GGA-PBEsol predicts that rhombohedral LaCuO$_{3}$ (R$\bar{3}$c) has a cell parameter a of 5.468 Å and a cell parameter along the c axis of 13.06 Å. When LaCuO3 (R-3c) is measured, a = 5.499, c = 13.217 Å (diffraction).
GGA-PBEsol predicts that tetragonal RuCo$_{2}$GeSi$_{2}$ (P4mm) has a cell parameter a of 2.865 Å, a cell parameter along the c axis of 8.452 Å, a mass per unit volume of 8.323 g cm⁻³, a mean nearest-neighbour distance of 2.434 Å and a closest atom–atom distance of 2.399 Å.
r²SCAN+D3(BJ) predicts that the I$_\text{S}$ defect in 1T-titanium(IV) sulfide (P$\bar{3}$m1) (1 out of 18) has a cell parameter a of 3.426 Å, a cell parameter along the c axis of 5.887 Å, an average distance from the impurity site to the 3 nearest atoms of 2.819 Å and a volume change per atom of 4.743 %.
r2SCAN meta-GGA gives the Sb$_\text{Mn}$ defect (site 2 of 2) in triclinic MnBi$_{2}$S$_{4}$ (P$\bar{1}$) (1 out of 4) (remark: not the ground state) a cell parameter a of 4.010 Å, a lattice parameter b of 6.689 Å, a cell parameter along the c axis of 13.56 Å, an average distance from the impurity site to the 6 nearest atoms of 2.763 Å and a volume change per atom of 1.516 %.
GGA-PBEsol predicts that the Y$_\text{In}$ defect in zinc-blende indium(III) nitride (1 out of 16) has a cell parameter a of 5.002 Å, an average distance from the impurity site to the 4 nearest atoms of 2.227 Å and a volume change per atom of 0.905 %.
r2SCAN meta-GGA gives tetragonal Cu$_{2}$NiZnTe$_{4}$ (I$\bar{4}$2m) a cell parameter a of 5.871 Å and a cell parameter along the c axis of 11.73 Å.
r2SCAN meta-GGA gives Cr3Mn3Te8 (R-3m) a cell parameter a of 8.181 Å and a cell parameter along the c axis of 20.03 Å.
r2SCAN meta-GGA gives trigonal RuCu$_{8}$Al$_{3}$ (P3m1) a cell parameter a of 4.112 Å and a cell parameter along the c axis of 10.05 Å.
r2SCAN meta-GGA predicts that Al substituting for Hg (site 1 of 2) in CuHg2GaS4 (I-4) (1 in 8) has a cell parameter a of 5.667 Å, a cell parameter along the c axis of 10.88 Å, an average distance from the impurity site to the 4 nearest atoms of 2.312 Å and a volume change per atom of -0.606 %.
r2SCAN meta-GGA predicts that the Ir$_\text{Al}$ defect in B8 aluminium phosphide (1 out of 24) has a cell parameter a of 3.605 Å, a cell parameter along the c axis of 5.661 Å, an average distance from the impurity site to the 6 nearest atoms of 2.466 Å and a volume change per atom of -0.423 %.
r2SCAN meta-GGA gives RuRh4 (C2/m) a cell parameter a of 8.491 Å, a lattice parameter b of 3.791 Å and a cell parameter along the c axis of 6.004 Å.
r2SCAN meta-GGA predicts that triclinic sodium orthogermanate (P$\bar{1}$) has a cell parameter a of 5.664 Å, a lattice parameter b of 5.673 Å and a cell parameter along the c axis of 8.563 Å. As measured, it has a = 5.688, b = 5.701, c = 8.583 Å (single crystal, single-crystal X-ray diffraction, on the paper's own axes).
r2SCAN meta-GGA predicts that tetragonal Ca$_{4}$Al$_{2}$N (I4$_{1}$/amd) has a cell parameter a of 4.829 Å, a cell parameter along the c axis of 28.69 Å, a mass per unit volume of 2.266 g cm⁻³, a mean nearest-neighbour distance of 2.546 Å and a closest atom–atom distance of 2.349 Å.
r2SCAN meta-GGA gives the Ta$_\text{Pd}$ defect in pyrite-type palladium pernitride (Pa$\bar{3}$) (1 out of 16) a cell parameter a of 4.988 Å, an average distance from the impurity site to the 6 nearest atoms of 2.150 Å and a volume change per atom of -1.715 %.
r2SCAN meta-GGA predicts that orthorhombic VW$_{4}$Si$_{10}$ (Fmmm) has a cell parameter a of 4.519 Å, a lattice parameter b of 7.798 Å and a cell parameter along the c axis of 22.57 Å.
GGA-PBEsol predicts that Ti4MnFe2Pd (P4/mmm) has a cell parameter a of 4.177 Å, a cell parameter along the c axis of 6.042 Å, a mass per unit volume of 7.316 g cm⁻³, a mean nearest-neighbour distance of 2.557 Å, an average distance d$_{avg}$ from Mn to the 8 nearest atoms of 2.535 Å and an average distance d$_{avg}$ from Fe to the 8 nearest atoms of 2.578 Å.
HSE06 hybrid DFT predicts that HfSn2SiO8 (Immm) has a cell parameter a of 6.141 Å, a lattice parameter b of 6.529 Å and a cell parameter along the c axis of 6.641 Å.
r2SCAN meta-GGA gives trigonal Ba$_{3}$Fe$_{2}$PbO$_{9}$ (P$\bar{3}$m1) a cell parameter a of 5.729 Å, a cell parameter along the c axis of 7.035 Å, a mass per unit volume of 7.264 g cm⁻³, a mean nearest-neighbour distance of 2.138 Å and an average distance d$_{avg}$ from Ba to the 12 nearest atoms of 2.869 Å.
r2SCAN meta-GGA predicts that cubic Hf$_{6}$In$_{2}$N (Fm$\bar{3}$m) has a cell parameter a of 8.884 Å.
r2SCAN meta-GGA gives rhombohedral ScZn$_{3}$GaO$_{6}$ (R3m) a cell parameter a of 3.256 Å and a cell parameter along the c axis of 41.27 Å.
r2SCAN meta-GGA predicts that monoclinic Ca$_{2}$IrNiO$_{6}$ (C2/m) has a cell parameter a of 9.359 Å, a lattice parameter b of 5.415 Å and a cell parameter along the c axis of 5.473 Å.
r2SCAN meta-GGA gives the Bi$_\text{Sc}$ defect (next to 3 Ge, 10 Sc and 2 Te) in hexagonal Sc$_{10}$Ge$_{3}$Te$_{3}$ (P$\bar{6}$2m) (1 out of 20) a cell parameter a of 8.281 Å, a cell parameter along the c axis of 5.847 Å, an average distance from the impurity site to the 15 nearest atoms of 3.502 Å and a volume change per atom of 1.974 %.
GGA-PBEsol predicts that the N$_\text{O}$ defect (site 7 of 7) in triclinic calcium manganese pyrophosphate (P$\bar{1}$) (1 out of 28) has a cell parameter a of 6.604 Å, a lattice parameter b of 6.529 Å, a cell parameter along the c axis of 6.559 Å, a ⟨d$_{NN}$⟩ at the dopant site of 1.589 Å and a volume change per atom of -0.899 %.
r2SCAN meta-GGA predicts that Zn substituting for Ru in RuB (P-6m2) (25% Zn) has a cell parameter a of 2.909 Å, a cell parameter along the c axis of 2.805 Å, an average distance from the impurity site to the 6 nearest atoms of 2.251 Å and a volume change per atom of 2.348 %.
GGA-PBEsol predicts that the Ca$_\text{K}$ defect in rhombohedral potassium iodate (R3c) (1 out of 8) has a cell parameter a of 6.106 Å, a cell parameter along the c axis of 15.65 Å, an average distance from the impurity site to the 6 nearest atoms of 2.427 Å and a volume change per atom of -1.885 %.
r2SCAN meta-GGA gives the Ga$_\text{Sb}$ defect in NiAs-type cobalt monoantimonide (1 out of 16) a cell parameter a of 3.832 Å, a cell parameter along the c axis of 5.146 Å, an average distance from the impurity site to the 6 nearest atoms of 2.532 Å and a volume change per atom of -1.006 %.
r2SCAN meta-GGA gives the Ta$_\text{Nb}$ defect in trigonal NbSi$_{4}$C$_{5}$ (P3m1) (1 out of 7) a cell parameter a of 3.126 Å, a cell parameter along the c axis of 13.14 Å, an average distance from the impurity site to the 4 nearest atoms of 2.065 Å and a volume change per atom of 0.003 %.
r2SCAN meta-GGA gives orthorhombic CdHg$_{2}$SeTe$_{2}$ (Imm2) a cell parameter a of 4.563 Å, a lattice parameter b of 4.566 Å, a cell parameter along the c axis of 19.18 Å, a mass per unit volume of 7.048 g cm⁻³, a mean nearest-neighbour distance of 2.763 Å and a closest atom–atom distance of 2.687 Å.
r2SCAN meta-GGA gives the Ga$_\text{Ge}$ defect in tetragonal Na$_{2}$TiGeO$_{5}$ (P4/nmm) (1 out of 4) a cell parameter a of 6.669 Å, a cell parameter along the c axis of 5.153 Å, an average distance from the impurity site to the 4 nearest atoms of 1.832 Å and a volume change per atom of 1.077 %.
r2SCAN meta-GGA gives the As$_\text{N}$ defect in rhombohedral Hf$_{2}$InN (R$\bar{3}$m) (1 out of 7) a cell parameter a of 3.289 Å, a cell parameter along the c axis of 22.40 Å, an average distance from the impurity site to the 6 nearest atoms of 2.499 Å and a volume change per atom of 4.365 %.
GGA-PBEsol predicts that the As$_\text{W}$ defect (14-fold site) in cubic tungsten (Pm$\bar{3}$n) (1 out of 32) has a cell parameter a of 5.028 Å, an average distance from the impurity site to the 14 nearest atoms of 2.930 Å and a volume change per atom of -0.262 %.
r2SCAN meta-GGA gives orthorhombic Hg$_{3}$Zn$_{2}$SeTe$_{4}$ (Imm2) a cell parameter a of 4.440 Å, a lattice parameter b of 4.459 Å and a cell parameter along the c axis of 31.62 Å.